Calculated properties

1. trigonal TiReS3Se [#156]: PBE+D3(BJ) E_form -0.76 eV per atom
2. hexagonal VTaC2 [#174]: WC (remark: doubtful: it includes the strain energy of another functional's geometry) E_form -0.06 eV per atom
3. rutile CrO2 [P42/mnm], started as rutile: GGA-PBEsol E_form -1.99 eV per atom; vs experiment: formation enthalpy = -599 kJ/mol (298 K, thermochemical tables)
4. cubic TiNiSi [#216]: LAK E_form -0.68 eV per atom
5. In2Ga3Sb5 [R3m]: r²SCAN E_form -0.21 eV per atom
6. trigonal InBNP [#156]: rev-vdW-DF2 E_form 0.21 eV per atom
7. rhombohedral AlGaMgO4 [#160]: r²SCAN (remark: doubtful: it includes the strain energy of another functional's geometry) E_form -2.66 eV per atom
8. triclinic SnPbTeSe [#1]: WC (remark: doubtful: it includes the strain energy of another functional's geometry) E_form -0.37 eV per atom